Q: What does LC-ωPBE give for Al1 Sb1 [P4$_2$/mnm, No. 136] (-1% uniaxial strain along [110])?
A: The theoretical bandgap energy is 5.3 eV.
When unstrained Al1 Sb1 (cubic, F-43m) is measured, the band gap is 1.62 eV (298 K).

Q: What does HSE give for VPb2Br6 [C2/m] (on the lattice of VPb2I6)?
A: The theoretical bandgap energy is 2.9 eV.

Task: estimate the r²SCAN result for LaAgAlIn [F-43m] (on the lattice of LaAgZnIn).
Answer: theoretical bandgap energy 0.0 eV

Task: estimate the HSE06+D3(BJ) result for F1 Ti1 [R$\bar{3}$m, No. 166] (+2% biaxial strain in the (0001) plane, other dimensions held).
Answer: theoretical bandgap energy 0.0 eV

Task: estimate the HSE result for B2 RhAl [Pm-3m].
Answer: theoretical bandgap energy 0.0 eV

Q: What does HISS give for Pd1 Ta4 [Fmmm, No. 69]?
A: The theoretical bandgap energy is 0.0 eV.

Q: What does WC give for O8 P2 Sr1 Ta1 [C2/m, No. 12] (+2% biaxial strain in the (001) plane)?
A: The theoretical bandgap energy is 0.0 eV.

Q: What does SOGGA give for Ag4 Al3 In1 Mg2 Sr2 [Cm, No. 8]?
A: The theoretical bandgap energy is 0.0 eV.

Q: What does GGA-PBEsol give for Cu1 La1 Lu2 [P4mm, No. 99]?
A: The theoretical bandgap energy is 0.0 eV.

Q: What does GW (G0W0 from HSE06) give for O6 Te1 W1 [R$\bar{3}$, No. 148]?
A: The theoretical bandgap energy is 3.9 eV.

Task: estimate the GGA-PBEsol result for CdHg2S3 [P3m1].
Answer: theoretical bandgap energy 0.0 eV

Q: What does GLLB-SC give for In1 N1 O1 Zn1 [Pmc2$_1$, No. 26]?
A: The theoretical bandgap energy is 1.0 eV.

Q: What does rev-vdW-DF2 give for Cd4 Se1 Sn2 Te5 [P3m1, No. 156] (on the lattice of Sn2Ge4SeTe5)?
A: The theoretical bandgap energy is 0.0 eV.

Q: What does HSE give for Pt6CdAg3 [Pm] (+2.25% biaxial strain in the (010) plane)?
A: The theoretical bandgap energy is 0.0 eV.

Q: What does HSE give for Ba2Ga2Al2Se5S3 [P1]?
A: The theoretical bandgap energy is 3.2 eV.

Q: What does HSE give for Be2 Hg1 S1 Se2 [P3m1, No. 156]?
A: The theoretical bandgap energy is 1.5 eV.

Q: What does PBE0+SOC give for beta′-MoO$_3$ [P2$_1$/c, No. 14]?
A: The theoretical bandgap energy is 3.6 eV.
Experimentally, MoO3 (Pnma) has a band gap of 2.9 eV (crystalline).

Task: estimate the HISS+SOC result for In1 Zn1 [Fd$\bar{3}$m, No. 227].
Answer: theoretical bandgap energy 0.0 eV

Q: What does r²SCAN+rVV10 give for Ag1 Cu3 [I4/mmm, No. 139]?
A: The theoretical bandgap energy is 0.0 eV.

Task: estimate the HSE result for Mg2 Pb1 Sc1 [P4/mmm, No. 123] (on the lattice of Mg2ScSn).
Answer: theoretical bandgap energy 0.0 eV

Task: estimate the HSE result for Cd1 Ga2 S4 [I$\bar{4}$, No. 82] (on the lattice of ZnGa2S4).
Answer: theoretical bandgap energy 3.5 eV
Experimentally, unstrained Cd1 Ga2 S4 (I-4) has a band gap of 3.44 eV.

Q: What does GW (G0W0 from r²SCAN) give for K4 Se1 Te1 [P4/mmm, No. 123]?
A: The theoretical bandgap energy is 3.8 eV.

Q: What does DFT-LDA give for Hg4 S1 Se3 [Amm2, No. 38] (-4.5% uniaxial strain along [010], other dimensions held)?
A: The theoretical bandgap energy is 0.0 eV.

Task: estimate the r²SCAN result for Si1 Sn1 [P6$_3$mc, No. 186] (-1.5% biaxial strain in the (0001) plane).
Answer: theoretical bandgap energy 0.6 eV

Task: estimate the r²SCAN-L result for B2 RuAl [Pm-3m] (-0.5% biaxial strain in the (110) plane).
Answer: theoretical bandgap energy 0.0 eV
When unstrained RuAl (Pm-3m) is measured, the band gap is 0 eV (metallic, no gap).

Task: estimate the GW (G0W0 from r²SCAN) result for Al3 As1 P2 [Cm, No. 8].
Answer: theoretical bandgap energy 2.2 eV

Q: What does HSE give for MgYScIn [F-43m]?
A: The theoretical bandgap energy is 0.0 eV.

Task: estimate the HSE result for Bi2 Mg2 Na1 Rb1 [P4mm, No. 99].
Answer: theoretical bandgap energy 0.7 eV

Q: What does GGA-PBEsol give for Au1 Cu1 Zn2 [P4/mmm, No. 123] (on the lattice of Pt2AuCu)?
A: The theoretical bandgap energy is 0.0 eV.

Task: estimate the HSE result for In3Al2AsSb4 [R3m] (at 3 GPa).
Answer: theoretical bandgap energy 0.5 eV

Task: estimate the HSEsol result for Al1 Ca1 Sr1 [P4/nmm, No. 129].
Answer: theoretical bandgap energy 0.0 eV

Task: estimate the DFT-LDA result for LaHI2 [R3m].
Answer: theoretical bandgap energy 2.8 eV